{"compound": "monoclinic Sr2Bi2O7", "space_group": "C2/m", "method": "PET-OMat-S (machine-learned potential)", "lowest optical phonon at the zone centre (negative if imaginary) [cm⁻¹]": -58.75}
{"compound": "triclinic AgNCO", "space_group": "P-1", "method": "SOGGA", "remark": "doubtful: it includes the strain energy of another functional's geometry", "energy relative to the Cmcm order [meV/atom]": -8.648}
{"compound": "trigonal MgGeZnSe3", "space_group": "P3m1", "method": "r2SCAN meta-GGA", "remark": "doubtful: the gap is so narrow that the bands may be inverted", "electron effective mass [m_e]": 0.24}
{"compound": "UNI", "system": "sheet", "method": "r2SCAN meta-GGA", "remark": "doubtful", "work function [eV]": 4.47}
{"compound": "PbCa3O4", "space_group": "Pm-3m", "method": "r2SCAN meta-GGA", "electron effective mass [m_e]": 0.72}
{"compound": "C14H8O2", "space_group": "P21/c", "system": "at 1.5 GPa", "method": "DFT-LDA", "computed smallest direct gap [eV]": 1.809}
{"compound": "orthorhombic TiNbGe2Si2", "space_group": "F222", "method": "PET-OMat-S (machine-learned potential)", "lowest optical phonon at the zone centre (negative if imaginary) [cm⁻¹]": 124.3}
{"compound": "K2NiF4-type Ca2SiO4", "measured": "Ca2SiO4 (phase not stated): Young's modulus = 140 GPa", "method": "DFT-LDA", "shear modulus (Hill average) [GPa]": 119.8, "Young's modulus (Hill average) [GPa]": 295.2, "elastic constant C11 [GPa]": 316.8, "elastic constant C12 [GPa]": 101.3, "elastic constant C13 [GPa]": 117.2}
{"compound": "monoclinic C6H4BrNO3", "space_group": "P21/c", "system": "at 1 GPa", "method": "optB88-vdW", "hole mass (harmonic mean over directions) [m_e]": 1.455}
{"compound": "rhombohedral Zr2NbMo3", "space_group": "R-3m", "method": "r2SCAN+rVV10", "volume [Å³/atom]": 18.6}
{"compound": "orthorhombic CaIrGaSn", "space_group": "Cmc21", "system": "at 0.5 GPa", "method": "DFT (PBEsol)", "volume [Å³/atom]": 20.0}
{"compound": "monoclinic FeGaI6", "space_group": "Cm", "method": "r2SCAN meta-GGA", "remark": "doubtful: it includes the strain energy of another functional's geometry", "formation energy [eV/atom]": -0.63}
{"compound": "cubic TaFe3", "space_group": "Fm-3m", "method": "OFR2", "density of states within about 0.4 eV of the Fermi level [states/eV per atom]": 0.553, "spin polarisation near the Fermi level [%]": 11.05, "largest spin moment on one atom [μB]": 2.643}
{"compound": "Au4Ag2Bi3", "space_group": "C2/m", "method": "DFT (PBEsol)", "density of states within about 0.2 eV of the Fermi level [states/eV per atom]": 0.379}
{"compound": "monoclinic Ga2Se3", "system": "-1% uniaxial strain along [001]", "measured": "unstrained Ga2Se3 (β, Cc): band gap = 1.98 eV (300 K, electrical)", "method": "TASK", "computed smallest direct gap [eV]": 2.370}
{"compound": "trigonal ZnGeF6", "space_group": "P-31c", "method": "GLLB-SC", "remark": "doubtful", "hole mass (harmonic mean over directions) [m_e]": 3.596}
{"compound": "cubic BaB6", "space_group": "Pm-3m", "measured": "volume = 11.11 Å³/atom (diffraction)", "method": "r2SCAN meta-GGA", "volume [Å³/atom]": 11.1}
{"compound": "hexagonal CdO", "space_group": "P63mc", "system": "at 16 GPa", "measured": "CdO (Fm-3m) at ambient pressure: volume = 12.95 Å³/atom (diffraction)", "method": "r2SCAN meta-GGA", "volume [Å³/atom]": 13.6}
{"compound": "hexagonal BS", "space_group": "P63/mmc", "method": "DFT-LDA", "formation energy [eV/atom]": 0.71}
{"compound": "monoclinic Sr4Ca2SnGeS8", "space_group": "C2/m", "method": "PET-OMat-S (machine-learned potential)", "shear modulus (Hill average) [GPa]": 32.97, "Young's modulus (Hill average) [GPa]": 81.82, "Poisson's ratio (Hill average)": 0.241, "longitudinal speed of sound in a polycrystal [km/s]": 5.204, "transverse speed of sound in a polycrystal [km/s]": 3.042, "elastic Debye temperature [K]": 340.8}
{"compound": "tetragonal CuCo2Al3", "space_group": "I4/mmm", "method": "PET-OMat-S (machine-learned potential)", "elastic constant C44 [GPa]": 119.4, "Poisson's ratio (Hill average)": 0.292, "longitudinal speed of sound in a polycrystal [km/s]": 6.461, "transverse speed of sound in a polycrystal [km/s]": 3.505, "elastic Debye temperature [K]": 506.6}
{"compound": "cubic V6AgAu", "space_group": "Pm-3", "method": "SG4", "formation energy [eV/atom]": 0.08}
{"compound": "tetragonal Co3Ni4", "space_group": "I4/mmm", "system": "+1.6% uniaxial strain along [001]", "method": "DFT (PBEsol)", "lattice constant a [Å]": 2.425, "lattice constant c [Å]": 24.77, "density [g/cm³]": 9.386, "mean distance to the nearest neighbour [Å]": 2.425, "shortest distance from Co to its first shell of neighbours [Å]": 2.425, "longest distance from Co to its first shell of neighbours [Å]": 2.459}
{"compound": "tetragonal EuAuZn2Ge", "space_group": "I4mm", "method": "PET-OMat-S (machine-learned potential)", "remark": "without LO-TO splitting", "highest zone-center phonon [cm-1]": 187}
{"compound": "triclinic C7H16F3NO3S", "space_group": "P-1", "system": "at 2 GPa", "method": "HSE06+D3", "computed smallest direct gap [eV]": 8.340}
{"compound": "trigonal RaMnTeO6", "space_group": "P312", "method": "SCAN", "elastic Debye temperature [K]": 343.5}
{"compound": "monoclinic La4Zn4SiGe3", "space_group": "C2", "method": "DFT-LDA", "remark": "doubtful: it includes the strain energy of another functional's geometry", "formation energy [eV/atom]": -0.67}
{"compound": "trigonal BiS", "space_group": "P-3m1", "system": "+3.6% shear strain between [1-100] and [0001]", "method": "rev-vdW-DF2", "remark": "doubtful", "density of states within about 0.4 eV of the Fermi level [states/eV per atom]": 0.161}
{"compound": "Ti10Mn8FeCu", "space_group": "I4/mmm", "method": "DFT (PBEsol)", "lowest optical phonon at the zone centre (negative if imaginary) [cm⁻¹]": 53.05}
{"compound": "orthorhombic Cd3CaO4", "space_group": "Cmmm", "system": "+0.5% biaxial strain in the (001) plane", "method": "HSE06 hybrid DFT", "longest distance from Cd to its first shell of neighbours [Å]": 2.378, "strain normal to the (001) plane [%]": -0.430}
{"compound": "Sr2HfPtO6", "space_group": "Fm-3m", "method": "MACE-MPA-0 (machine-learned potential)", "shear modulus (Hill average) [GPa]": 79.16, "Young's modulus (Hill average) [GPa]": 204.3, "elastic constant C11 [GPa]": 316.8, "elastic constant C12 [GPa]": 85.33, "elastic constant C44 [GPa]": 61.13, "Poisson's ratio (Hill average)": 0.290}
{"compound": "tetragonal KGaPbS4", "space_group": "I-4", "method": "HSE06 hybrid DFT", "electron effective mass [m_e]": 0.73}